MnCrVTi (F-43m)
functional: DFT-LDA
mean density of states in a window of roughly ±0.2 eV centred on EF: 1.077 states/eV per atom
⟨vF⟩: 3.956 10⁵ m/s

CaPtAs (P-6m2), (11-20) surface, 4.2 Å film
functional: PET-MAD-S 1.6 (machine-learned potential)
γ_surf: 0.96 J m-2

K2RbH2F (I4/mmm), (001) facet, 8.4 Å thick layer
functional: HSE06+BSE
Eb^exc of the direct-exciton ground state: 1.860 eV
EX (lowest bright state): 2.297 eV

Ga2PdSc3 (P4/mmm), (101) facet, 12.6 Å thick layer
functional: r²SCAN
γ_surf: 1.59 J m-2

BaCu3O4 (Cmmm), Bi substituting for Cu (site 1 of 2), 16.7% Bi
functional: vdW-DF-C09
mean density of states in a window of roughly ±0.4 eV centred on EF: 0.369 states/eV per atom
spin polarization near the Fermi level: -0.80 %
M_tot per cell: 0.130 μ_B
highest spin magnetic moment among all atomic sites: 0.022 μ_B

NiRh2O4 (nickel rhodite) (I41/amd)
functional: PBEsol+DMFT
largest long-lived d-shell local moment in the paramagnetic state: 1.924 μ_B
highest instantaneous on-site magnetic moment of the d electrons: 1.958 μ_B

CsAlH2 (Cmcm), (100) surface, 8.9 Å film
functional: HSE
γ_surf: 0.33 J m-2

Pt2Bi3Te (P-3)
functional: r2SCAN+SOC
mean density of states in a window of roughly ±0.4 eV centred on EF: 0.453 states/eV per atom

CuBa4NaC2O10 (I-42m), neutral O vacancy (V_O) (site 1 of 3), cell size N_atoms = 36
functional: HSE
computed width of the largest electronic gap close to EF: 1.743 eV
computed gap between the highest occupied and lowest unoccupied levels: 1.743 eV

AgGeSiP3 (Cm)
functional: HSE
remark: doubtful
computed smallest valence-to-conduction band gap at the same k-point: 0.402 eV

V2Mo2S7Te (P3m1), neutral S vacancy (Vac_S) (site 6 of 7), cell size N_atoms = 36
functional: HSE06+D3(BJ)
mean density of states in a window of roughly ±0.4 eV centred on EF: 0.095 states/eV per atom
spin polarization near the Fermi level: -4.05 %
M_tot per cell: 4.335 μ_B
highest spin magnetic moment among all atomic sites: 1.188 μ_B

Y6Si2CI6 (C2/m)
functional: r2SCAN+D3(BJ)
formation energy per atom: -1.45 eV per atom

Sn12AuPd6 (R-3), neutral Sn vacancy (V_Sn) (4-fold site), cell size N_atoms = 38
functional: HSE
mean density of states in a window of roughly ±0.4 eV centred on EF: 0.380 states/eV per atom

SnHgCa2 (Fm-3m)
functional: HSE
computed smallest valence-to-conduction band gap at the same k-point: 0.250 eV

GaInPSb (P3m1), Ge replacing Ga (Ge_Ga), dopant: Ge, 25%
functional: HSE
computed width of the largest electronic gap close to EF: 0.409 eV
computed gap between the highest occupied and lowest unoccupied levels: 0.000 eV

Cu4Sc3Ge4 (C2/m)
functional: AM05
mean density of states in a window of roughly ±0.4 eV centred on EF: 0.267 states/eV per atom

CsClF (I4/mmm), (110) surface, 9.0 Å film
functional: HISS
remark: doubtful: it includes the strain energy of another functional's geometry
γ_surf: 0.10 J m-2

Zr3Hf2YN6 (C2/m)
functional: SevenNet-l3i5 (machine-learned potential)
cell volume per atom: 12.4 Å³/atom

1:2 ordered perovskite barium cobalt tantalate, Zr replacing Ta (Zr_Ta), 1 out of 4
functional: HSEsol
remark: doubtful
computed width of the largest electronic gap close to EF: 2.268 eV

Al8CuRu3 (Immm)
functional: MACE-MPA-0 (machine-learned potential)
formation energy per atom: -0.51 eV per atom

A15 tungsten, Sn on a lattice site (Sn_W) (14-fold site), 1 out of 32
functional: HSE
mean density of states in a window of roughly ±0.4 eV centred on EF: 0.320 states/eV per atom

CrPdO4 (I41md), (110) facet, 4.5 Å thick layer
functional: HSE
computed smallest valence-to-conduction band gap at the same k-point: 2.257 eV
highest spin magnetic moment among all atomic sites: 0.000 μ_B

V2Se3 (P21/m), (010) surface, 11.4 Å film
functional: r²SCAN
mean density of states in a window of roughly ±0.2 eV centred on EF: 0.539 states/eV per atom

LiAlSe2 (lithium aluminum selenide) (I-42d), (110) facet, 6.2 Å thick layer
functional: HSEsol
computed smallest valence-to-conduction band gap at the same k-point: 3.289 eV
experiment: bulk LiAlSe2 (Pna21): band gap = 3.6 eV (powder, optical band gap)